Au1 Hf1 [P4/nmm] was studied in r²SCAN, where its formation energy equals -0.58 eV/atom.
As measured, Bi2Te3 (R-3m) has a refractive index of 9.2. rhombohedral Bi2Te3 [R-3m] (on the r2SCAN+rVV10 structure) was studied in r2SCAN+rVV10 with independent particles and G0W0's gap (remark: at long wavelengths), where its refractive index equals 4.94 and its birefringence equals 0.233.
In the lab, I6 Te1 Tl2 (P21/c) shows a volume of 40.12 Å³/atom (diffraction). I6 Te1 Tl2 [P2₁/c] was studied in r²SCAN, where its volume equals 42.4 Å³/atom.
When Ag7AsS6 (P213) is measured, the volume is 20.52 Å³/atom (diffraction). Within MS2, Ag7AsS6 [P213] is found to have a volume of 20.3 Å³/atom.
In the lab, GaF3 (R-3c) shows a volume of 11.77 Å³/atom (293 K, diffraction). GaF3 [R-3c] was studied in PET-MAD (a learned potential that was trained on r2SCAN), at its own relaxed structure and not DFT's, where its volume equals 11.4 Å³/atom.
In the lab, Fe4N (Pm-3m) shows a = 3.799 Å (γ, powder, in multiphase product, ammonia at 450 C, X-ray diffraction). gamma′-Fe4N [Pm-3m] was studied in PBE, where its lattice constant a equals 3.790 Å.
In the lab, RbBr (Fm-3m) shows a C44 of 3.8 GPa (cubic, single crystal, 300 K). Within vdW-DF-cx, rock-salt RbBr is found to have an elastic constant C33 of 33.5 GPa, an elastic constant C44 of 3.5 GPa and an elastic constant C66 of 3.5 GPa.
Within optB86b-vdW, monoclinic ZnWO₄ is found to have a longitudinal speed of sound of 5.34 km/s, a transverse speed of sound of 2.62 km/s and a Debye temperature of 389 K.
As measured, Bi2O3 (P21/c) has a formation enthalpy of -573.9 kJ/mol. Within PET-MAD (a learned potential that was trained on r2SCAN), at its own relaxed structure and not DFT's, α-Bi₂O₃ is found to have a formation energy of -1.28 eV/atom.
As measured, ZnSiAs2 (I-42d) has a refractive index of 3.19 (chalcopyrite, at 10600 nm). Within revPBE+D3, chalcopyrite ZnSiAs₂ [I-42d] (remark: of the electrons alone, at long wavelengths) is found to have a refractive index of 3.50 and a birefringence of 0.0341.
Experimentally, NaMgF3 (Pnma) has a = 5.49, b = 7.668, c = 5.362 Å (diffraction, on the paper's own axes). Within SCAN, neighborite (NaMgF₃) is found to have a lattice constant a of 5.450 Å, a lattice constant b of 7.565 Å and a lattice constant c of 5.280 Å.
In the lab, Hg3 Se4 Tl2 (C2/c) shows an optical gap of 1.57 eV (at an unstated temperature). Within QSGW, Hg3 Se4 Tl2 [C2/c] (after r2SCAN+rVV10 structural relaxation) is found to have a computed band gap of 2.09 eV.
Experiment gives Cr1 P4 (C2/c) a = 5.191, b = 10.76, c = 5.771 Å (on the paper's own axes). Within RPBE, Cr1 P4 [C2/c] is found to have a lattice constant a of 5.229 Å, a lattice constant b of 10.838 Å, a lattice constant c of 5.805 Å and a cell angle β of 110.64 degrees.
In experiments on YTaO4 (C2/c), the optical gap is 5.0 eV (single crystal, absorption edge from Tauc plots of polarized transmittance). M'-YTaO₄ [P2/c] (based on the r2SCAN crystal structure) was studied in r2SCAN0, where its computed least direct gap equals 7.23 eV.
Within r2SCAN+rVV10, at 300 K with vibrations, tetragonal CsPb₂Br₅ is found to have a volume of 34.7 Å³/atom.
When RbCl (Fm-3m) is measured, the static permittivity is 4.96 (NaCl structure, 350 K). Within r2SCAN+rVV10, B1 RbCl is found to have a static dielectric constant of 4.5.
Measurements on Co2FeGe (Fm-3m) find a saturation moment per atom of 1.427 μB (polycrystal, 1.8 K, VSM). Heusler Co2FeGe [Fm-3m] was studied in PBE+D3, where its net magnetic moment equals 1.39 μB/atom.
Within vdW-DF3-opt2, Gd5 Si3 [P6₃/mcm] is found to have a net magnetic moment of 4.61 μB/atom.
Within HSE06, KOH [P21/c] is found to have a computed band gap of 5.48 eV.
Al1 O3 Pr1 [R-3c] was studied in revTPSS, where its isotropic shear modulus equals 120 GPa, its isotropic Young's modulus equals 299 GPa, its isotropic Poisson's ratio equals 0.247, its elastic constant C11 equals 357 GPa, its elastic constant C12 equals 133 GPa and its elastic constant C13 equals 94.9 GPa.
As measured, RhAl (Pm-3m) has a = 2.981 Å (B2). B2 RhAl was studied in r2SCAN+D4, where its lattice constant a equals 2.968 Å.
1T-CrTe₂ was studied in optB88-vdW, where its formation energy equals -0.19 eV/atom.
Experiment gives RbH (Fm-3m) a = 6.04 Å (NaCl type (B1)). rock-salt RbH [Fm-3m] was studied in MS2, where its lattice constant a equals 5.973 Å.
cubic Laves phase PrPt₂ was studied in revTPSS, where its formation energy equals -0.99 eV/atom.
Experimentally, NiF2 (P42/mnm) has a bulk modulus of 119 GPa. rutile NiF₂ [P4₂/mnm] was studied in revPBE+D3 (remark: D3 may have made this false), where its bulk modulus equals 107 GPa.
B4 Ce1 [P4/mbm] was studied in HSEsol, where its spin moment of Ce equals 0.87 μB.
Experimentally, CuSO4 (Pnma) has a volume of 11.27 Å³/atom (100 K, diffraction). Within RPBE, chalcocyanite (CuSO₄) (remark: it relaxed far from the starting structure) is found to have a volume of 13.5 Å³/atom.
Experimentally, CaF2 (Fm-3m) has a Debye temperature of 474 K (representative value). fluorite CaF₂ was studied in PBE0, where its Debye temperature equals 506 K.
As measured, ZrFe2 (Fd-3m) has an ordered moment of 0.32 μB (for Zr, opposite to the moments of iron, at 4.2 K, by polarised neutron diffraction, on a single crystal) and an ordered moment of 2.11 μB (for Fe, leaving out a diffuse negative magnetisation, at 4.2 K, by polarised neutron diffraction, on a single crystal). MgCu2-type ZrFe₂ was studied in r²SCAN, where its spin moment of Zr equals 0.72 μB and its spin moment of Fe equals 2.51 μB.
Experiment gives Y3Al5O12 (Ia-3d) a highest zone-centre phonon of 857 cm⁻¹ (garnet, powder, 300 K, Raman spectroscopy). Within LDA, YAG (Y₃Al₅O₁₂) [Ia-3d] (remark: without LO-TO splitting) is found to have a highest zone-center phonon frequency of 868 cm-1.
cubic Hf₃N₄ [I-43d] was studied in PBE, where its elastic constant C33 equals 380 GPa, its elastic constant C44 equals 106 GPa and its elastic constant C66 equals 106 GPa.
When GaBO3 (R-3c) is measured, the volume is 8.53 Å³/atom (100 K, diffraction). calcite-type GaBO3 [R-3c] was studied in optB88-vdW, where its volume equals 8.8 Å³/atom.